Calculated properties

Task: estimate the r2SCAN+rVV10 result for K2Ag4S3 (C2/m).
Answer: shear modulus 16 GPa and Young's modulus 43 GPa

Task: estimate the r2SCAN meta-GGA result for Fe6Ga2B (Fm-3m).
Answer: formation energy 0.0 eV/atom

Q: What does r2SCAN meta-GGA give for the (110) surface of Ba2TiSi2O8 (P4bm) (remark: a learned potential puts a cut that couldn't be used 0.13 J/m² lower)?
A: The semilocal ionisation energy is 6.62 eV and the semilocal electron affinity is 2.23 eV.

Task: estimate the r2SCAN meta-GGA result for Zr5Ga3 (I4/mcm).
Answer: volume 20 Å³/atom

Q: What does r2SCAN meta-GGA give for HfTiTc (Imma)?
A: The net magnetic moment is 0.0 μB/atom.

Q: What does r2SCAN meta-GGA give for Dy5InAl2 (I4/mcm) (remark: 4f moments left out; the magnetic order is undecided)?
A: The net magnetic moment is 0.1 μB/atom.

Task: estimate the r2SCAN meta-GGA result for BaGa2O4 (P63).
Answer: shear modulus 36 GPa and Young's modulus 94 GPa

Q: What does r2SCAN meta-GGA give for the Cs24Pr7YO24 (010) surface (Cm) (remark: perhaps lowered by a distortion)?
A: The surface energy is 0.2 J/m2.

Q: What does r2SCAN meta-GGA give for CaCdO2 (R-3m)?
A: The net magnetic moment is 0.0 μB/atom.

Q: What does a search for surface states (r2SCAN) give for Ba3WO6 (Fm-3m) (remark: a learned potential puts a cut that couldn't be used 0.20 J/m² lower; the crystal distorts in a learned potential)?
A: The theoretical reach of empty surface states into the gap is 0.00 eV, the theoretical reach of filled surface states into the gap is 0.54 eV and the theoretical part of the gap that surface states fill is 0.54 eV.

Task: estimate the r2SCAN meta-GGA result for Ba2PbSb2O8 (R-3m).
Answer: shear modulus 26 GPa and Young's modulus 70 GPa

Task: estimate the HSE06 hybrid DFT result for CaZn7O8 (P3m1).
Answer: formation energy -1.7 eV/atom

Task: estimate the r2SCAN meta-GGA result for Ag8RhV7F48 (R-3) (remark: the magnetic order is undecided).
Answer: largest atomic moment 0.72 μB, magnetisation 0.03 T and lead of parallel spins over the best other order 1 meV per magnetic atom

Q: What does r2SCAN meta-GGA give for orthorhombic BeSiN2 (Pna21)?
A: The formation energy is -1.4 eV/atom.

Task: estimate the HSE06 hybrid DFT result for Sr2Fe2O5 (Fmmm).
Answer: volume 14 Å³/atom
Experimentally, Sr2Fe2O5 (Ima2) has a volume of 13.57 Å³/atom (diffraction).

Q: What does r2SCAN meta-GGA give for Gd3YO6 (R-3)?
A: The elongation of the equilibrium shape is 1, the flatness of the equilibrium shape is 1.01, the share of the equilibrium shape on its main form of face is 23 %, the mean surface energy of the equilibrium shape is 1.28 J/m², the formation energy of a 5 nm particle is -3.586 eV per atom and the sphericity of the equilibrium shape is 0.94.